crystal  symmetry  case  method  remark  result  observed
ordered In0.8Al0.2P0.8Sb0.2  Imm2, no. 44  (1 0 0) face, d_slab = 8.4 Å  N12  -  ionization potential 4.43 eV  -
ScZn2Ga2  I4/mmm, no. 139  thallium substitutional on gallium (TlGa), 1 out of 10  HSE06  -  substitution energy 1.21 eV  -
ordered CuFeCoSn0.5Ge1.5  Pmm2, no. 25  -  r2SCAN  doubtful  shear modulus (Hill average) 69.64 GPa; Young's modulus (Hill average) 179.7 GPa; highest zone-centre vibration of the computed cell 307.8 cm⁻¹; energy of mixing from CuFeCoGe2 and CuFeCoSn2 in the Pmma structure -17.94 meV/atom; Poisson's ratio (Hill average) 0.290; longitudinal speed of sound in a polycrystal 5.278 km/s  -
MgInBi  F-43m, no. 216  (1 1 0) face, d_slab = 7.4 Å  r2SCAN  -  surface energy 0.48 J/m²  -
La2Ir4ZnGe3  P-4m2, no. 115  neutral antisite germanium on the iridium sublattice (GeIr) (site 1 of 3), supercell size: 30 atoms  r2SCAN  -  density of states within about 0.4 eV of the Fermi level 0.534 states/eV per atom  -
LaCoBC  P4/nmm, no. 129  (0 0 1) face, d_slab = 7.7 Å  vdW-DF-cx  -  density of states within about 0.2 eV of the Fermi level 1.007 states/eV per atom; largest spin moment on one atom 0.044 μB  -
NbIr3  Pm-3m  -  PBEsol  -  density of states within about 0.4 eV of the Fermi level 0.429 states/eV per atom  -
Ti3TaCoAl5  P4mm, no. 99  (1 1 0) face, d_slab = 7.9 Å  r2SCAN  -  mean distance to the nearest neighbour 2.670 Å; distance between the film's outermost nuclei 6.108 Å; shortest distance between two atoms 2.411 Å  -
ordered Cd0.2Zn0.8Te  Cm, no. 8  -  PBEsol  -  bulk modulus 48 GPa  -
Ag3Cu  P63/mmc, no. 194  -  PET-OMAD-S (machine-learned potential)  -  energy of formation 0.08 eV per atom  -
CaRuNiGa2  I-4m2  -  LDA  doubtful: it includes the strain energy of another functional's geometry  energy of formation -0.39 eV per atom  -
ordered In0.2Ga0.8P0.4As0.6  I-4m2, no. 119  neutral interstitial lithium atom (Li_i), supercell size: 50 atoms  HSE06  -  calculated widest gap near the Fermi level 1.425 eV; calculated gap between filled and empty levels 0.000 eV  -
pyrite-type zinc peroxide  -  -  HSE12  -  calculated band gap 5.07 eV  ZnO2 (Pa-3): band gap 4.5 eV (nanostructure, optical measurement)
RuRhAl2  Fm-3m, no. 225  (1 1 0) face, d_slab = 8.4 Å  LDA  -  density of states within about 0.2 eV of the Fermi level 0.565 states/eV per atom  -
Y4Ni3Bi8  P-4m2  neutral Ni interstitial, 30-atom cell, from the pure elements  PBEsol  -  defect formation energy -0.21 eV  -
FrCuO2  Cmcm, no. 63  -  r2SCAN+D4  -  calculated band gap 1.33 eV  -